HgZn$_{2}$Se$_{3}$ (space group Cc) was studied in GGA-PBEsol, where its Debye temperature from elastic constants equals 217.4 K.
Within GGA-PBEsol, Ba$_{2}$AlTaO$_{6}$ (space group Fm-3m) (remark: without LO-TO splitting) is found to have a highest phonon wavenumber at q = 0 (without LO–TO splitting) of 782 cm-1.
Within LDA, YCuZn (space group Cmcm) (remark: doubtful: it includes the strain energy of another functional's geometry) is found to have an enthalpy of formation of -0.29 eV atom⁻¹.
Within rVV10, PN$_{2}$Cl$_{5}$ (space group P1) is found to have an enthalpy of formation of -0.54 eV atom⁻¹.
TaAuPtNi (space group I-4m2) was studied in HSE06 (remark: doubtful: it includes the strain energy of another functional's geometry), where its enthalpy of formation equals -0.34 eV atom⁻¹.
cubic perovskite CaFeO$_{3}$ was studied in GGA-PBEsol, where its net magnetization equals 0.67 μ_B/atom.
Within LDA, orthorhombic RuTe$_{2}$ is found to have a computed minimum direct band gap of 1.109 eV.
Measurements on unstrained Se (P3221) find a highest zone-centre phonon of 237 cm⁻¹ (Raman-active A1 mode). Within HSE06+D3, trigonal Se (space group P3$_{1}$21) ((10-10) plane strained biaxially by -2.25%, remaining dimensions unchanged) (remark: without LO-TO splitting) is found to have a highest phonon wavenumber at q = 0 (without LO–TO splitting) of 264 cm-1.
TlHfS2Cl (space group P21/m) (+1.5% uniaxial strain along [010]) was studied in r²SCAN, where its lowest zone-center optical phonon frequency (negative if imaginary) equals 26.26 cm-1, its mean electronic dielectric constant ε$_{∞}$ equals 5.853 and its static refractive index n(0) averaged over directions equals 2.419.
Within optB86b-vdW, Au4CuSn (space group Cmmm) (remark: doubtful: it includes the strain energy of another functional's geometry) is found to have an enthalpy of formation of -0.02 eV atom⁻¹.
Within r2SCAN+rVV10, TiTa$_{2}$Si$_{2}$ (space group P4/mbm) is found to have an enthalpy of formation of -0.74 eV atom⁻¹.
CsKNb$_{2}$O$_{6}$ (space group R3m) was studied in optPBE-vdW, where its enthalpy of formation equals -2.68 eV atom⁻¹.
In the lab, unstrained Sb2O5 (C2/c) shows a volume of 11.37 Å³/atom (diffraction). Sb$_{2}$O$_{5}$ (space group Fdd2) (-2% (001) biaxial strain) was studied in PET-OMAD-S (machine-learned potential), where its average volume per atom equals 14.3 Å3/atom.
AgSc$_{2}$In (space group P4/mmm) was studied in HSE06, where its computed energy gap equals 0.00 eV.
TaPt$_{4}$ (space group I4/m) was studied in GGA-PBEsol, where its single-crystal elastic constant C33 equals 393.0 GPa, its single-crystal elastic constant C44 equals 138.5 GPa, its Poisson's ratio (Hill) equals 0.336, its speed of sound (longitudinal, polycrystalline) equals 4.539 km/s, its transverse acoustic velocity v$_{T}$ in polycrystalline form equals 2.258 km/s and its Debye temperature from elastic constants equals 303.6 K.
K$_{2}$NaH$_{2}$F (space group Cm) was studied in HSE06, where its m$_{e}$* equals 0.60 m₀.
Within GGA-PBEsol, MgGa$_{2}$TiO$_{6}$ (space group R3) is found to have an average volume per atom of 10.0 Å3/atom.
FeB (space group Pnma) (in the unit cell of VB) was studied in PET-OMat-S (machine-learned potential), where its lowest zone-center optical phonon frequency (negative if imaginary) equals 139.0 cm-1.
Sr$_{2}$PtO$_{4}$ (space group Imma) was studied in r²SCAN, where its average volume per atom equals 16.0 Å3/atom.
Mo$_{6}$PtIr (space group Pm-3) was studied in BEEF-vdW, where its density of states within about 0.2 eV of the Fermi energy equals 1.298 states/eV per atom.
wurtzite GaP (space group P6$_{3}$mc) (-1.5% (10-10) biaxial strain) was studied in LDA, where its energy relative to the unstrained structure equals 5.606 meV/atom and its mean in-plane stress σ$_{∥}$ (positive = tensile) equals -3.093 GPa.
B$_{2}$PAs (space group P-4m2) (+0.75% (100) biaxial strain) was studied in DD-r2SCANH, where its computed minimum direct band gap equals 2.035 eV.
TlSiTe$_{3}$ (space group P-31m) was studied in r2SCAN+rVV10, where its mass per unit volume equals 6.479 g cm⁻³, its average nearest-neighbour interatomic distance equals 2.593 Å, its a-axis lattice constant equals 7.184 Å, its c equals 7.055 Å and its mean bond length between the Tl site and its 6 nearest neighbours equals 3.113 Å.
Within PET-OMat-S (machine-learned potential), YZr$_{4}$O$_{9}$ (space group P1) (under an applied pressure of 10 GPa) is found to have a lowest zone-center optical phonon frequency (negative if imaginary) of 111.1 cm-1.
Within r²SCAN, PbPo (space group F-43m) (remark: without LO-TO splitting) is found to have a highest phonon wavenumber at q = 0 (without LO–TO splitting) of 89 cm-1.
Cd3Zn5O8 (space group P3m1) was studied in r²SCAN, where its mass per unit volume equals 6.158 g cm⁻³, its average nearest-neighbour interatomic distance equals 1.997 Å, its a-axis lattice constant equals 3.337 Å, its c equals 22.15 Å and its mean bond length between the Cd site and its 4 nearest neighbours equals 2.162 Å.
TiRhAg$_{2}$Al$_{8}$ (space group P422) was studied in MS0, where its density of states within about 0.4 eV of the Fermi energy equals 0.434 states/eV per atom.
La$_{4}$Se$_{5}$S (space group Pm) was studied in DD-RSH-CAM, where its computed minimum direct band gap equals 1.727 eV.
Within PBEsol+SOC, Ta$_{3}$Ti$_{2}$CN$_{4}$ (space group P-6m2) is found to have a net magnetization of 0.06 μ_B/atom.
Mg$_{2}$Cd$_{2}$SeTe$_{3}$ (space group Fmm2) was studied in PBEsol+D3(BJ), where its computed energy gap equals 1.27 eV.
Within r²SCAN, CaZnOS (space group P6$_{3}$mc) is found to have a lattice thermal conductivity at 300 K, averaged over x, y and z of 6.951 W/mK, an in-plane (⊥ c) lattice thermal conductivity at 300 K of 7.680 W/mK, a c-axis component of the lattice thermal conductivity tensor at 300 K of 5.493 W/mK and a κ$_{l}$,avg (300 K, no isotope scattering) of 7.106 W/mK.
Ag2AuCoO4 (space group Pm) was studied in mBEEF, where its maximum atom-resolved spin moment equals 1.587 Bohr magnetons.